Crystal & Space group & System & Theory & Remark & Volume [Å³/atom] & expt. \\
\hline
tetragonal WGe$_2$ & I4/mmm & biaxially strained by -1% in the (001) plane & r2SCAN meta-GGA & - & 14.8 & - \\
monoclinic P$_2$Se & P2$_1$/m & biaxially strained by +0.75% in the (001) plane & HSE06+D3(BJ) & - & 19.7 & - \\
cubic HfK$_2$TeO$_6$ & Fm$\bar{3}$m & uniaxial strain ε = +2.4% along [001] & r2SCAN-L & - & 13.1 & - \\
rhombohedral HInSe$_2$ & R3m & - & MACE-MPA-0 (machine-learned potential) & - & 25.2 & - \\
K2Cd2SSe2 & C2/m & - & PET-OMAD-S (machine-learned potential) & - & 29.1 & - \\
tetragonal SnCa$_8$GeP$_2$ & I4/mmm & at p = 1 GPa & r2SCAN+SOC & - & 28.9 & - \\
rhombohedral Mo$_2$N & R$\bar{3}$m & at p = 8 GPa & r2SCAN meta-GGA & - & 11.7 & Mo2N (I41/amd) at ambient pressure: volume = 11.76 Å³/atom (diffraction) \\
tetragonal GaNaO$_2$ & I$\bar{4}$2d & - & HSE06 hybrid DFT & - & 13.0 & GaNaO2 (Pna21): volume = 13.12 Å³/atom (diffraction) \\
rhombohedral VB$_2$ & R$\bar{3}$m & - & SevenNet-0 (machine-learned potential) & - & 8.5 & VB2 (P6/mmm): volume = 7.82 Å³/atom (diffraction) \\
trigonal SrSbAsO$_6$ & P312 & - & DFT (PBEsol) & - & 13.5 & - \\
orthorhombic Pd$_2$Ti & Immm & - & DFT-LDA & doubtful: it relaxed to a cell whose proportions differ from the given one's by over 8% & 14.4 & - \\
orthorhombic TlAl$_2$Ir$_3$Mn$_3$Ta$_3$ & Imm2 & biaxially strained by -1.5% in the (001) plane & r2SCAN meta-GGA & - & 14.4 & - \\
orthorhombic MoGe & Cmcm & - & r2SCAN meta-GGA & - & 15.4 & - \\
monoclinic MoHf$_3$Si$_2$ & P2/m & - & MS0 & - & 17.2 & - \\
orthorhombic CdAg$_2$SiSe$_2$Te$_2$ & Fmm2 & - & PET-MAD-S 1.6 (machine-learned potential) & - & 28.6 & - \\
orthorhombic SnAg & Cmcm & - & DFT (PBEsol) & - & 21.4 & - \\